Simulation summary

| crystal | symmetry | case | method | remark | result | experiment |
|---|---|---|---|---|---|---|
| CuAu-type In0.5Ga0.5P | - | - | DFT-PBE | - | volume 23.5 Å³/atom | - |
| cubic lanthanum cobaltite | Pm-3m | at 2.5 GPa | r²SCAN+rVV10 | - | density of states within about 0.2 eV of the Fermi level 0.816 states/eV per atom; spin polarisation near the Fermi level -80.86 % | - |
| 6H-silicon carbide | P63mc | - | Tersoff (force field) | - | volume 9.8 Å³/atom | volume 10.36 Å³/atom (6-layer polytype, diffraction) |
| rhombohedral lanthanum ferrite | - | ferromagnetic | SCAN | doubtful | volume 12.0 Å³/atom | LaFeO3 (Pnma): volume 12.10 Å³/atom (50 K, diffraction) |
| rhombohedral Co1 Li1 O1 Se1 | R3m | at 4.5 GPa | PET-OMat-S (machine-learned potential) | without LO-TO splitting | top optical phonon 417 cm-1 | - |
| ordered In0.5Ga0.5O | - | 2D sheet | DFT-PBE | doubtful | ionization energy 6.32 eV | - |
| ZnNi2O4 | I41/a | - | DFT-HSE06 | - | largest spin moment on one atom 0.922 μB | - |
| tetragonal lead(II) oxide | P4/nmm | fixed SnO cell | PBE+D3(BJ) | without LO-TO splitting | top optical phonon 481 cm-1 | - |
| Cs2Pb2Br3I3 | Cmmm | +0.75% biaxial strain in the (010) plane | SevenNet-0 (machine-learned potential) | - | energy relative to the unstrained cell 0.707 meV/atom; mean in-plane stress, positive in tension 0.313 GPa | - |
| rhombohedral Hf1 O4 Sn1 | R-3m | - | vdW-DF | - | calculated band gap 2.39 eV | - |
| L10 FeNi | P4/mmm | uniaxial [110] strain of -2% | DFT-r2SCAN | - | net moment 1.75 μB/atom | unstrained FeNi (alloy, Fm-3m): saturation moment per atom 1.64 μB (magnetic induction) |
| cubic sodium | Im-3m | - | DFT-PBEsol | - | bulk modulus 8 GPa | bulk modulus 6.5 GPa |
| monoclinic lithium cuprate | C2/c | uniaxial [100] strain of -1% | DFT (LDA) | - | volume 9.5 Å³/atom | unstrained Li2CuO2 (Immm): volume 9.80 Å³/atom (diffraction) |
| Ge5 S4 Se4 Sn3 | - | 2D sheet, ε_biax = +3% in plane | DFT-PBEsol | doubtful | ionization energy 4.99 eV | - |
| orthorhombic Ag2 Au1 Sb2 | Aea2 | - | DFT-r2SCAN | - | density of states within about 0.2 eV of the Fermi level 0.269 states/eV per atom | - |
| monoclinic Al6 Au5 Pd1 | C2/m | fixed PdNi5Al6 cell | DFT-PBEsol | - | mean distance to the nearest neighbour 2.484 Å; mean distance from the Au site to its 8 nearest neighbours 2.511 Å | - |
| trigonal Al3 V2 Zn9 | P-3m1 | - | DFT-PBE | - | volume 16.1 Å³/atom | - |
| trigonal Hf1 S7 Se1 Sn3 | P3m1 | - | SevenNet-0+D3(BJ) (machine-learned potential) | without LO-TO splitting | top optical phonon 332 cm-1 | - |
| hexagonal Nb1 S1 Se1 | P-6m2 | - | PBE+D3(BJ) | - | volume 19.9 Å³/atom | - |
| orthorhombic ruthenium diboride | Pmmn | +2% axial strain along [001] at fixed cross-section | DFT-PBEsol | without LO-TO splitting | top optical phonon 835 cm-1 | - |
| Se1 Te1 Ti1 | - | 2D sheet | DFT-HSE06 | - | calculated band gap 0.66 eV | - |
| rhombohedral aluminum | R-3m | - | DFT-r2SCAN | - | density of states within about 0.4 eV of the Fermi level 0.211 states/eV per atom | - |
| monoclinic ordered Si0.5Ge0.5 | C2/m | (100)-plane biaxial strain: -0.75% | GLLB-SC | doubtful | mean electron mass 0.28 m_e | - |
| tetragonal B2 S2 Te1 | I41md | - | DFT-PBE | doubtful | hole mass (harmonic mean over directions) 0.853 m_e | - |
| monoclinic S1 Se1 Sn1 | Cc | - | GW (G₀W₀@LDA) | - | calculated smallest direct gap 2.434 eV | - |
| monoclinic Ag2 Co2 O3 | P21/c | - | PBE+U | - | volume 13.5 Å³/atom | - |
| orthorhombic Al1 Na1 S1 Te1 | Pmm2 | - | MACE-MPA-0 (machine-learned potential) | - | lowest optical phonon at the zone centre (negative if imaginary) 44.57 cm⁻¹ | - |
| hexagonal titanium dioxide | P6222 | (11-20)-plane biaxial strain: -4.5% | DFT-PBEsol | without LO-TO splitting | top optical phonon 1012 cm-1 | unstrained TiO2 (rutile, P42/mnm): highest zone-centre phonon 826 cm⁻¹ (single crystal, B2g mode) |
| D022 VPt3 | I4/mmm | on the lattice of VAl3 | DFT-PBE | - | Drude plasma energy (along c) 4.367 eV; resistivity times mean free path, ρλ (mean over directions) 9.352 10⁻¹⁶ Ω m²; resistivity times mean free path, ρλ (in the basal plane) 8.430 10⁻¹⁶ Ω m²; resistivity times mean free path, ρλ (along c) 11.97 10⁻¹⁶ Ω m² | - |
| L12 Ni3Mn | Pm-3m | - | revTPSS | - | density of states within about 0.2 eV of the Fermi level 0.828 states/eV per atom; spin polarisation near the Fermi level 4.61 %; largest spin moment on one atom 3.203 μB | ordered moment 3.18 μB (powder, for Mn, ordered, W = 0.905, neutron diffraction) |
| rhombohedral K1 Li1 Nb2 O6 | R3 | - | SevenNet-0 (machine-learned potential) | - | energy of formation -2.45 eV/atom | - |
| YAlN2 | R-3m | at 12 GPa | DFT-PBEsol | - | calculated smallest direct gap 1.850 eV | - |